Simulation summary

CHGNet 0.3.0 (machine-learned potential) predicts that ST12 C has a relative energy (diamond lattice taken as zero) of 948.8 meV/atom.

PBE gives hexagonal FeNi intermetallic in P-6m2 a cell volume per atom of 11.4 Å³/atom. Experiment gives FeNi (P4/mmm) a volume of 11.49 Å³/atom (diffraction).

PBE gives tetragonal ruthenium oxide (RuO2) in I41/amd (remark: doubtful: it includes the strain energy of another functional's geometry) an E − E_rutile of 179.6 meV/atom.

r²SCAN predicts that ZrO2 in Fm-3m (on the lattice of CeO2) has a min. optical phonon freq. at Γ (imag. as negative) of -147.8 cm^-1.

PBEsol gives cubic TiSiO4 in F-43m a computed bandgap of 4.04 eV.

PBE+D3(BJ) gives hexagonal AlBN2 in P-6m2 a computed smallest valence-to-conduction band gap at the same k-point of 2.368 eV.

vdW-DF-cx predicts that orthorhombic Zn4SSe2Te in Pmm2 has a harmonic mean of the directional hole effective masses of 0.266 m_e.

PBE+D3(BJ) gives HfTiSSe3 in P3m1 (+1.5% uniaxial strain along [11-20], other dimensions held) (remark: doubtful) a near-Fermi-level density of states (DOS, window half-width ≈ 0.2 eV) of 0.149 states/eV per atom.

r2SCAN+rVV10 gives trigonal TaMo3S5Se3 in P3m1 ((0001) biaxial strain, ε = +2%) (remark: doubtful) a maximum local spin moment of 0.452 μB.

PBE gives trigonal Pb2GeTe3 in P3m1 a computed smallest valence-to-conduction band gap at the same k-point of 0.525 eV.

LDA predicts that monoclinic magnesium zinc oxide (MgZn3O4) in Pm (sheared by +3% between the [100] and [001] axes) has an electron band mass of 0.20 m_e.

PET-OMAD-S (machine-learned potential) gives rhombohedral cadmium rhodium mercury silicide (Cd4Rh2HgSi) in R3m a cell volume per atom of 19.2 Å³/atom.